First-principles data

r²SCAN gives Li2SnF6 in P312 a calculated band gap of 6.2 eV. LAK predicts that tetragonal WMoGeSi$_3$ in P4mm (+1.5% biaxial strain in the (001) plane) has a calculated band gap of 0.0 eV. HSEsol gives orthorhombic La$_2$NiSb in Pnma (+2% uniaxial strain along [001]) a calculated band gap of 0.0 eV. HSE06 predicts that orthorhombic Zr$_6$FeGa$_5$ in Immm has a calculated band gap of 0.0 eV. BLYP gives tetragonal Lu$_4$Pd$_5$In in P4/mmm (on the lattice of Sc4Pd5In) a calculated band gap of 0.0 eV. rev-vdW-DF2 predicts that orthorhombic Sb$_2$S$_3$ has a calculated band gap of 1.2 eV. When it is measured, the band gap is 1.7 eV (0 K). MS1 gives tetragonal PbSiP$_2$ in I$\bar{4}$2d (remark: doubtful: the gap is so narrow that the bands may be crossed or inverted) a calculated band gap of 0.1 eV. HSE06 predicts that trigonal Sn$_2$PtSe$_6$ in P$\bar{3}$m1 has a calculated band gap of 0.5 eV. PBEsol predicts that tetragonal Ru$_2$Ir$_9$Co in P4/mmm (+1.2% biaxial strain in the (001) plane) has a calculated band gap of 0.0 eV. HSE06+D3 gives rhombohedral PtS$_2$ in R$\bar{3}$m (at 8 GPa) a calculated band gap of 1.4 eV. When PtS2 (P-3m1) at ambient pressure is measured, the band gap is 0.7 eV (powder, quoted from Hulliger). HSEsol gives trigonal La$_2$Al$_3$LuO$_9$ in P3m1 a calculated band gap of 3.9 eV. r2SCAN+rVV10 predicts that cubic V$_3$Co in Pm$\bar{3}$n has a calculated band gap of 0.0 eV.